DFT results

NiAsTe [No. 31] was studied in HISS, where its theoretical band gap equals 0.00 eV. Within SevenNet-l3i5 (machine-learned potential), the Mg-Sc-Ru compound Mg3Sc4Ru [No. 123] is found to have a compression modulus of 55 GPa. Within HSE06, copper germanium telluride [No. 44] (under uniaxial strain of -2.25% in the [001] direction) is found to have an atomic volume of 26.9 Å3/atom. Ti2ZrS2Se4 [No. 5] was studied in HSE06 (remark: doubtful), where its effective mass of electrons equals 0.56 m_e. Within r2SCAN, the manganese mercury sulfide MnHgS2 [No. 156] (in the CdHgS2 lattice) is found to have a magnetic moment per atom of 1.25 Bohr magnetons per atom. the scandium antimonide Sc3Sb2 [No. 166] was studied in r2SCAN, where its unit cell dimension a equals 6.484 Å, its lattice parameter c equals 21.33 Å, its ρ_calc equals 4.856 g/cm3 and its nearest-neighbor distance averaged over all atoms equals 2.894 Å. the barium lanthanum zirconium oxide BaLa2ZrO6 [No. 146] was studied in PBEsol, where its compression modulus equals 105 GPa. Within PBEsol, the Zr-Ga-Zn compound ZrGaZn2 [No. 139] is found to have an elastic modulus C13 of 72.73 GPa, an elastic modulus C33 of 128.2 GPa, an elastic modulus C44 of 25.50 GPa, a polycrystalline Poisson's ratio ν (Hill average) of 0.327, an isotropic aggregate VP of 4.616 km s⁻¹ and an isotropic aggregate VS of 2.341 km s⁻¹. the V-Zn-Pt compound V2Zn5Pt [No. 21] was studied in PBEsol, where its isotropic aggregate VP equals 4.257 km s⁻¹, its isotropic aggregate VS equals 1.829 km s⁻¹ and its elastic Debye temperature θD equals 256.9 K. Within r2SCAN, Al2GaPSb2 [No. 156] (biaxially strained by +2.4% in the (0001) plane) is found to have a strain perpendicular to the (0001) plane of -1.140 %. the calcium gallium aluminum sulfide CaGaAlS4 [No. 125] was studied in r2SCAN (remark: without LO-TO splitting), where its maximum zone-center phonon frequency (no LO-TO splitting) equals 498 cm-1. ordered Ta0.5Nb0.5As0.5Sb0.5 [No. 25] was studied in r2SCAN, where its lowest q = 0 optical phonon frequency ν_opt (minus sign if imaginary) equals 55.04 cm-1. Within rVV10, Ge3O4 [P21/c] (+1.5% uniaxial strain along [001]) is found to have a lowest q = 0 optical phonon frequency ν_opt (minus sign if imaginary) of 95.66 cm-1. Within PBEsol, W2TaAl [P42/mmc] is found to have a formation energy from the elements of -0.12 eV atom⁻¹. Within r2SCAN, ordered CdSe0.25Te0.75 [No. 65] (remark: without LO-TO splitting) is found to have a maximum zone-center phonon frequency (no LO-TO splitting) of 128 cm-1. Within r2SCAN, CaB2GeO6 [R-3] is found to have a Voigt–Reuss–Hill shear modulus of 75.40 GPa, a Hill-averaged Young's modulus of 192.4 GPa, an elastic modulus C11 of 342.8 GPa, an elastic modulus C12 of 98.42 GPa and an elastic modulus C13 of 81.78 GPa. Sc3GeC [Pm-3m] was studied in mBEEF, where its electronic DOS in a window of about ±0.4 eV centered on the Fermi energy equals 0.450 states/eV per atom. Within vdW-DF-cx, the niobium cadmium chloride Nb2CdCl6 [No. 12] (remark: doubtful: it includes the strain energy of another functional's geometry) is found to have a formation energy from the elements of -1.24 eV atom⁻¹. Cd4S2SeTe [R3m] (+1.5% uniaxial strain along [1-100]) was studied in BEEF-vdW, where its atomic volume equals 30.2 Å3/atom. the nickel zinc carbide Ni3ZnC [No. 221] (biaxially strained by -0.8% in the (001) plane) was studied in PBEsol, where its atomic volume equals 10.2 Å3/atom. Within r2SCAN, Ga2PN [No. 123] is found to have a unit cell dimension a of 3.357 Å, a lattice parameter c of 4.729 Å, a ρ_calc of 5.748 g/cm3, a nearest-neighbor distance averaged over all atoms of 2.364 Å, a shortest center-to-vertex distance in the P coordination polyhedron of 2.364 Å and a distance from P to its farthest first-shell neighbor of 2.374 Å. Ca2Ag8ZnHg [P-6m2] (on the lattice of Sr2Ag8ZnHg) was studied in PBEsol, where its electronic DOS in a window of about ±0.4 eV centered on the Fermi energy equals 0.376 states/eV per atom. Within PET-MAD-S 1.6 (machine-learned potential), the cesium sodium tantalum sulfide CsNa2TaS4 [No. 121] is found to have a compression modulus of 24 GPa. 1T-hafnium diselenide [No. 164] was studied in AM05+SOC, where its theoretical band gap equals 0.24 eV. Experiment gives it a band gap of 1.22 eV (CdI2-type layered hexagonal, single crystal, 300 K, optical absorption). diniobium nitride [No. 136] was studied in LDA, where its electronic DOS in a window of about ±0.2 eV centered on the Fermi energy equals 0.702 states/eV per atom. Within HLE16, ordered Cs3AuI0.5Br1.5 [No. 5] is found to have an average ε∞ of 2.380 and a long-wavelength index of refraction (isotropic average) of 1.543. Within PBEsol, the Ti-Ag-Al compound TiAgAl [No. 194] is found to have an electronic DOS in a window of about ±0.2 eV centered on the Fermi energy of 0.936 states/eV per atom, a Voigt–Reuss–Hill shear modulus of 59.73 GPa, a Hill-averaged Young's modulus of 154.2 GPa, an elastic modulus C11 of 228.9 GPa, an elastic modulus C12 of 91.52 GPa and an elastic modulus C13 of 74.62 GPa. Within LDA, Sn3GeSi2 [No. 44] (remark: without LO-TO splitting) is found to have a maximum zone-center phonon frequency (no LO-TO splitting) of 358 cm-1. Within HSE06, ordered PtS1.75Te0.25 [No. 160] is found to have an atomic volume of 21.7 Å3/atom. the Ca-Ag compound CaAg2 [No. 74] (+3% equibiaxial strain in (010), other strain components zero) was studied in PBEsol, where its lowest q = 0 optical phonon frequency ν_opt (minus sign if imaginary) equals 56.52 cm-1. Within PBEsol, Cd4BeMgSe2Te4 [No. 5] (under uniaxial strain of +2% in the [010] direction) is found to have a lowest q = 0 optical phonon frequency ν_opt (minus sign if imaginary) of 34.51 cm-1. ordered HgS0.5Se0.25Te0.25 [No. 160] was studied in PET-MAD-S 1.6 (machine-learned potential), where its lowest q = 0 optical phonon frequency ν_opt (minus sign if imaginary) equals 17.36 cm-1.